Computed values

ordered Na0.5Li0.5AlSe2 in C222_1 / GGA-PBEsol / calculated band gap 2.52 eV
(100) tetragonal ZrO2 surface, 9.1 Å thick / HSE06@PBE / calculated band gap 4.74 eV; vs measured: bulk ZrO2 (tetragonal, P42/nmc): band gap = 5.8 eV
ordered Ba0.5Sr0.5FI in R-3m / GGA-PBE / calculated band gap 2.30 eV
(001) Ni surface, 3.5 Å thick / GGA-PBEsol / calculated band gap 0.00 eV; vs measured: bulk Ni (Fm-3m): band gap = 0 eV (a metal, no gap)
α-quartz SiO2 in P3221, (0001) surface, 5.4 Å film / GGA-PBEsol / calculated band gap 3.48 eV; vs measured: bulk SiO2 (quartz, P3121): band gap = 9.0 eV (approximate)
TiH2, (111) film, approximately 10 Å thick, with Br on the outermost H sites / WC / calculated band gap 0.00 eV
NiCoGeSi in P2_1 / r2SCAN+rVV10 / calculated band gap 0.00 eV
InS in P63/mmc / DFT-LDA / calculated band gap 0.52 eV; vs measured: InS (orthorhombic, Pnnm): band gap = 2.11 eV (single crystal, 10 K, optical absorption)